PBEsol run on FeIr3 (Pm-3m) (remark: not the ground state) finished: magnetic moment = 0.65 μB/atom
HSE06 run on monoclinic CrI₂ (P2₁), under biaxial strain of +4.5% in the (010) plane finished: magnetic moment = 0.00 μB/atom
PBE run on rhombohedral CrVO₃ (R3c), under +4.5% shear between [1-100] and [11-20] finished: magnetic moment = 0.20 μB/atom
PBE+U run on LiPd2CrO4 (Pmmn) finished: magnetic moment = 0.38 μB/atom
PBEsol run on tetragonal FeSb₂ (I4/mcm) (remark: not the ground state) finished: magnetic moment = 0.57 μB/atom
PBE+U run on trigonal MgAgFeF₆ (P321) finished: magnetic moment = 0.56 μB/atom
PBEsol run on Bh CoPt (P-6m2), at 2 GPa finished: magnetic moment = 1.11 μB/atom [experiment: CoPt (P4/mmm) at ambient pressure: saturation moment per atom 1.2 μB (magnetization)]
LDA run on tetragonal NaMnVF₆ (P4₂nm), under biaxial strain of +0.5% in the (001) plane finished: magnetic moment = 0.78 μB/atom